DFT results

We ran DFT-r2SCAN on Cu3AsSe3S (R3m) and found that its mass per unit volume is 5.387 g/cm³, its mean distance to the closest neighbouring atom is 2.317 Å, its lattice parameter along the a axis is 7.776 Å, its unit-cell edge length c is 9.439 Å, its mean nearest-neighbour (NN) distance of sulfur for a coordination number of 4 is 2.281 Å and its mean nearest-neighbour (NN) distance of selenium for a coordination number of 4 is 2.408 Å. We ran HSE06+D3 on LuAlBr6 (C2) and found that its mass per unit volume is 4.461 g/cm³, its mean distance to the closest neighbouring atom is 2.541 Å, its lattice parameter along the a axis is 6.720 Å, its lattice parameter b is 11.64 Å, its unit-cell edge length c is 6.850 Å and its interaxial angle β in the conventional cell is 108.8 deg. We ran DFT-PBEsol on Mg2SbH (P4/nmm) and found that its mass per unit volume is 4.048 g/cm³, its mean distance to the closest neighbouring atom is 2.231 Å, its lattice parameter along the a axis is 4.295 Å, its unit-cell edge length c is 7.624 Å and its mean distance between the Mg site and its first-shell neighbors is 2.181 Å. When antiperovskite Co3AlC is calculated with DFT-PBEsol, the mass per unit volume is 7.199 g/cm³, the mean distance to the closest neighbouring atom is 1.992 Å, the lattice parameter along the a axis is 3.679 Å and the ⟨d_NN⟩ (Al site, 12-fold coordination) is 2.601 Å. When LiTiPtIn (F-43m) is calculated with DFT-r2SCAN, the mass per unit volume is 9.553 g/cm³, the mean distance to the closest neighbouring atom is 2.741 Å, the lattice parameter along the a axis is 6.330 Å and the ⟨d_NN⟩ (In site, 8-fold coordination) is 2.741 Å. When In7As2Sb5 (R3m) is calculated with DFT-r2SCAN, the mass per unit volume is 5.566 g/cm³, the mean distance to the closest neighbouring atom is 2.753 Å, the lattice parameter along the a axis is 4.551 Å, the unit-cell edge length c is 77.94 Å and the ⟨d_NN⟩ (In site, 4-fold coordination) is 2.787 Å. When MnFe2Pd (I4/mmm) is calculated with DFT-PBEsol (remark: not the ground state), the mass per unit volume is 8.884 g/cm³, the mean distance to the closest neighbouring atom is 2.526 Å, the lattice parameter along the a axis is 3.573 Å, the unit-cell edge length c is 7.997 Å and the ⟨d_NN⟩ (Pd site, 12-fold coordination) is 2.629 Å. We ran DFT-r2SCAN on CaSr3Zn2 (P4mm) and found that its mass per unit volume is 3.387 g/cm³, its mean distance to the closest neighbouring atom is 3.295 Å, its lattice parameter along the a axis is 3.892 Å, its unit-cell edge length c is 14.04 Å and its ⟨d_NN⟩ (Ca site, 9-fold coordination) is 3.551 Å. When AgAsO2 (P21/m) is calculated with DFT-PBEsol, the mass per unit volume is 6.495 g/cm³, the mean distance to the closest neighbouring atom is 1.909 Å, the lattice parameter along the a axis is 5.388 Å, the lattice parameter b is 3.053 Å, the unit-cell edge length c is 6.758 Å and the interaxial angle β in the conventional cell is 98.88 deg. We ran DFT-r2SCAN on Nb6PtGa (Pm-3) and found that its mass per unit volume is 9.891 g/cm³, its mean distance to the closest neighbouring atom is 2.634 Å, its lattice parameter along the a axis is 5.168 Å and its ⟨d_NN⟩ (Nb site, 14-fold coordination) is 3.003 Å. When SrZrSb (I4/mmm) is calculated with DFT-r2SCAN, the mass per unit volume is 5.606 g/cm³, the mean distance to the closest neighbouring atom is 3.159 Å, the lattice parameter along the a axis is 4.487 Å, the unit-cell edge length c is 17.69 Å and the ⟨d_NN⟩ (Zr site, 8-fold coordination) is 3.128 Å. When Ce3P4 (R-3m) is calculated with DFT-PBEsol, the mass per unit volume is 5.717 g/cm³, the mean distance to the closest neighbouring atom is 2.766 Å, the lattice parameter along the a axis is 4.542 Å, the unit-cell edge length c is 26.54 Å and the mean distance between the Ce site and its first-shell neighbors is 2.862 Å. We ran DFT-r2SCAN on Sr3CaGe4 (Cm) and found that its mass per unit volume is 4.432 g/cm³, its mean distance to the closest neighbouring atom is 2.921 Å, its lattice parameter along the a axis is 9.517 Å, its lattice parameter b is 8.281 Å, its unit-cell edge length c is 6.123 Å and its interaxial angle β in the conventional cell is 112.9 deg. When Ba4Pb2BiAsSb2 (Pm) is calculated with DFT-r2SCAN, the mass per unit volume is 5.975 g/cm³, the mean distance to the closest neighbouring atom is 3.107 Å, the lattice parameter along the a axis is 9.240 Å, the lattice parameter b is 4.688 Å, the unit-cell edge length c is 10.07 Å and the interaxial angle β in the conventional cell is 108.2 deg. When Hf2Co3Al (R-3m) is calculated with DFT-r2SCAN, the mass per unit volume is 11.19 g/cm³, the mean distance to the closest neighbouring atom is 2.529 Å, the lattice parameter along the a axis is 5.011 Å, the unit-cell edge length c is 11.48 Å and the ⟨d_NN⟩ (Hf site, 16-fold coordination) is 2.908 Å. When MgCu2SiS2Te2 (C2) is calculated with DFT-r2SCAN, the mass per unit volume is 4.540 g/cm³, the mean distance to the closest neighbouring atom is 2.333 Å, the lattice parameter along the a axis is 12.22 Å, the lattice parameter b is 5.765 Å, the unit-cell edge length c is 5.764 Å and the interaxial angle β in the conventional cell is 116.1 deg. As measured, BaZrN2 (P4/nmm) has a = 4.161, c = 8.392 Å (powder, diffraction). We ran DFT-r2SCAN on BaZrN2 (P4/nmm) and found that its mass per unit volume is 5.832 g/cm³, its mean distance to the closest neighbouring atom is 2.236 Å, its lattice parameter along the a axis is 4.170 Å, its unit-cell edge length c is 8.402 Å and its ⟨d_NN⟩ (Zr site, 5-fold coordination) is 2.167 Å. We ran DFT-r2SCAN on chalcopyrite MgSnP2 and found that its mass per unit volume is 3.401 g/cm³, its mean distance to the closest neighbouring atom is 2.527 Å, its lattice parameter along the a axis is 5.900 Å, its unit-cell edge length c is 11.50 Å and its ⟨d_NN⟩ (Mg site, 4-fold coordination) is 2.546 Å. Measurements on Ti2Cd (I4/mmm) find a = 2.865, c = 13.42 Å (powder, X-ray diffraction). When Ti2Cd (I4/mmm) is calculated with DFT-r2SCAN, the mass per unit volume is 6.344 g/cm³, the mean distance to the closest neighbouring atom is 2.821 Å, the lattice parameter along the a axis is 2.840 Å, the unit-cell edge length c is 13.51 Å and the ⟨d_NN⟩ (Cd site, 8-fold coordination) is 2.982 Å. When TbSCl (P4/nmm) is calculated with DFT-PBEsol, the mass per unit volume is 6.156 g/cm³, the mean distance to the closest neighbouring atom is 2.746 Å, the lattice parameter along the a axis is 4.095 Å, the unit-cell edge length c is 7.285 Å and the ⟨d_NN⟩ (Cl site, 8-fold coordination) is 2.860 Å. We ran DFT-r2SCAN on B3N2Sb (P-4m2) and found that its mass per unit volume is 5.279 g/cm³, its mean distance to the closest neighbouring atom is 1.829 Å, its lattice parameter along the a axis is 2.706 Å, its unit-cell edge length c is 15.65 Å and its ⟨d_NN⟩ (N site, 4-fold coordination) is 1.608 Å. In the lab, RhPS (pyrite type) shows a density of 6.14 g/cm³ (298 K, X-ray density). When RhPS (P213) is calculated with DFT-r2SCAN, the mass per unit volume is 6.074 g/cm³, the mean distance to the closest neighbouring atom is 2.214 Å, the lattice parameter along the a axis is 5.661 Å and the ⟨d_NN⟩ (S site, 4-fold coordination) is 2.347 Å. We ran DFT-PBEsol on KNaSe (F-43m) and found that its mass per unit volume is 2.463 g/cm³, its mean distance to the closest neighbouring atom is 3.137 Å, its mean nearest-neighbour (NN) distance of sodium for a coordination number of 4 is 3.137 Å and its mean nearest-neighbour (NN) distance of potassium for a coordination number of 4 is 3.137 Å. We ran DFT-r2SCAN on Lu5ScBi3Te3 (Cm) and found that its mass per unit volume is 9.451 g/cm³, its mean distance to the closest neighbouring atom is 3.021 Å, its lattice parameter along the a axis is 7.475 Å, its lattice parameter b is 12.94 Å, its unit-cell edge length c is 7.438 Å and its interaxial angle β in the conventional cell is 109.6 deg.